{"formula": "perovskite LaRhO₃", "xc": "BEEF-vdW", "calculated smallest direct gap [eV]": 0.58, "experiment": "band gap = 1.35 eV"}
{"formula": "InSb₂Se₄Br", "sg": "#12", "case": "structure relaxed with r2SCAN+rVV10", "xc": "B3LYP", "remark": "it relaxed far from the starting structure", "calculated smallest direct gap [eV]": 2.08, "experiment": "band gap = 1.35 eV (UV-vis diffuse reflectance)"}
{"formula": "RbSb", "sg": "#19", "xc": "r²SCAN+D4", "calculated smallest direct gap [eV]": 0.84, "experiment": "band gap = 0.88 eV"}
{"formula": "Rb4Ge(P2S6)2", "sg": "C2/c", "xc": "HSEsol", "calculated smallest direct gap [eV]": 3.31}
{"formula": "orthorhombic SrPbO₃", "sg": "#62", "xc": "r²SCAN+rVV10, corrected for spin-orbit coupling", "calculated smallest direct gap [eV]": 1.01, "experiment": "band gap = 1.76 eV (optical)"}
{"formula": "gamma-CuI", "xc": "r²SCAN0", "calculated smallest direct gap [eV]": 3.63, "experiment": "band gap = 3.1 eV (γ, direct)"}
{"formula": "Sr₂CuO₂Br₂", "sg": "#139", "xc": "hybrid DFT (HSE06)", "calculated smallest direct gap [eV]": 3.41}
{"formula": "CaSiN₂", "sg": "#61", "case": "geometry optimized with r2SCAN", "xc": "hybrid DFT (HSE06)", "calculated smallest direct gap [eV]": 4.75, "experiment": "optical gap = 4.5 eV (at an unstated temperature, by diffuse reflectance)"}